Calculated properties

FeRu4In5 (P4/mmm) (at 2.5 GPa) was studied in MS-PBEl, where its average volume per atom equals 16 Å^3/atom.
orthorhombic TaSe2 (Fmm2) (-2% biaxial strain parallel to (010)) was studied in HSE06+D3(BJ), where its average volume per atom equals 20 Å^3/atom. In experiments on unstrained TaSe2 (P63/mmc), the volume is 21.67 Å³/atom (diffraction).
Within DFT-r2SCAN, orthorhombic Ir5Pd (Cmmm) is found to have an average volume per atom of 14 Å^3/atom.
Within DFT-HSE06, rhombohedral Pd3Co2AgIn2 (R3m) (remark: doubtful) is found to have an average volume per atom of 16 Å^3/atom.
Ba2IrO4 (I4/mmm) (-0.8% biaxial strain in the (100) plane) was studied in DFT-HSE06, where its average volume per atom equals 15 Å^3/atom.
Within DFT-HSE06, monoclinic Zn8AlGa (C2/m) (-1.5% biaxial strain parallel to (001)) (remark: doubtful: it relaxed to a cell whose proportions differ from the given one's by over 8%) is found to have an average volume per atom of 15 Å^3/atom.
Within DFT-r2SCAN, rhombohedral CsBiSe2 (R3m) is found to have an average volume per atom of 34 Å^3/atom.
tetragonal InGa2AlP4 (I-4) was studied in PET-OMat-S (machine-learned potential), where its average volume per atom equals 22 Å^3/atom.